CdSnO2 in P21/m by PBE+D3(BJ) => volume 17.2 Å³/atom
rock-salt HfN in Fm-3m by SCAN (remark: without LO-TO splitting) => top optical phonon 489 cm-1
ZnHgS2 in P63mc, uniaxial strain ∥ [1-100]: +2.25% by r²SCAN => mean electron mass 0.10 m_e
Co3TaNb2 in Cm by GGA-PBEsol => mean distance from the Nb site to its first shell of neighbours 2.702 Å
GeAl2SnO6 in R3 by PBE0@PBE => calculated band gap 2.89 eV
chalcopyrite MgSiAs2 by PET-OMat-S (machine-learned potential) (remark: without LO-TO splitting) => top optical phonon 377 cm-1
Fe7MnB4 in Cmm2 by MACE-MPA-0 (machine-learned potential) => shear modulus (Hill average) 147.3 GPa, Young's modulus (Hill average) 358.4 GPa, Poisson's ratio (Hill average) 0.216, longitudinal speed of sound in a polycrystal 7.336 km/s, transverse speed of sound in a polycrystal 4.415 km/s, elastic Debye temperature 700.1 K
SnHfPb2O6 in P4/mmm by SCAN => calculated smallest direct gap 2.871 eV
NbP in I41md by PBE0 => calculated band gap 0.00 eV; vs measured: band gap = 0 eV (non-centrosymmetric tetragonal, metallic, no gap)
Mo5Nb2Ti in Cm, -1.6% equibiaxial strain in (001) by MACE-MPA-0 (machine-learned potential) => energy relative to the unstrained cell 10.21 meV/atom, mean in-plane stress, positive in tension -6.383 GPa
Sb2S3, two-dimensional (2D) nanosheet by GGA-PBE => ionization energy 5.89 eV
Zn2MgO3 in P3m1, -1% equibiaxial strain in (0001) by PBEsol+D3(BJ) => calculated band gap 1.21 eV; vs measured: Zn2MgO3 (alloy, P63mc): band gap = 3.99 eV (film, optical transmission)
AgMo in Cmmm, +1.6% equibiaxial strain in (001) by DFT-LDA => density of states within about 0.2 eV of the Fermi level 0.727 states/eV per atom, mean Fermi velocity 5.634 10⁵ m/s, energy relative to the unstrained cell 9.055 meV/atom, mean in-plane stress, positive in tension 5.741 GPa
Nb2CN in P-3m1, P-3m1 ordering, 25% unlike pairs by GGA-PBEsol => volume 10.7 Å³/atom
ZnS in P3m1, -2.4% uniaxial strain along [0001] by RPBE => hole mass (harmonic mean over directions) 0.420 m_e; vs measured: unstrained ZnS (phase not stated): hole mass = 0.58 m_e (300 K, zincblende and wurtzite not distinguished)
tetragonal RuNb, uniaxial strain ∥ [110]: -1% by GGA-PBEsol (remark: without LO-TO splitting) => top optical phonon 165 cm-1